Calculated properties

| compound | symmetry | system | theory | remark | result | experiment |
|---|---|---|---|---|---|---|
| La2Rh3PtP4 | C222 | neutral Pt-on-Rh antisite (4-fold site), 30-atom cell | hybrid DFT (HSE06) | - | electronic density of states near the Fermi level (within about 0.4 eV) 0.319 states/eV per atom | - |
| BaRuPF | P4/nmm | - | DFT (r2SCAN) | - | V/N 19.5 Å³ per atom | - |
| HgSnS | P21/m | (010) surface, 11.9 Å film | rMS-RPBEl | doubtful: it includes the strain energy of another functional's geometry | surface energy 0.19 J/m2 | - |
| KSrNb2O6F | Immm | - | DFT (r2SCAN) | - | a-axis lattice constant 3.863 Å; length of lattice vector b 7.688 Å; unit-cell edge length c 22.39 Å | a = 3.86, b = 7.693, c = 22.22 Å (298 K, diffraction, on the paper's own axes) |
| Sc2ZnVO6 | P1 | - | vdW-DF-C09 | doubtful | computed max. energy gap near EF 2.141 eV | - |
| Ra2PdO3 | Immm | (001) surface, 20.2 Å film | DFT (PBEsol) | - | E_vac − EF 2.06 eV | - |
| SrPbSe₂ (strontium lead selenide) | P4/mmm, tetragonal | (110) facet, thickness t = 18.4 Å | hybrid DFT (HSE06) | - | computed minimum vertical band gap 1.667 eV | - |
| Cs₂NaAsBr₆ | Fm-3m, cubic | neutral bromine-site vacancy, 30 atoms/cell | PBEsol+D3(BJ) | - | total magnetization of the cell 1 μB; largest local spin magnetic moment μ_spin 0.708 μB | - |